Simulation summary

## orthorhombic nickel germanide (Pnma), +2.4% uniaxial strain along [100]
GGA-PBEsol results
cell length a: 5.448 Å
b-axis length: 3.394 Å
lattice constant c: 5.706 Å
density: 8.266 g/cc
mean distance to the closest neighbouring atom: 2.332 Å
smallest first-neighbour distance of germanium: 2.332 Å
experimental value: NiGe (Pnma): a = 5.381, b = 3.428, c = 5.811 Å (on the paper's own axes)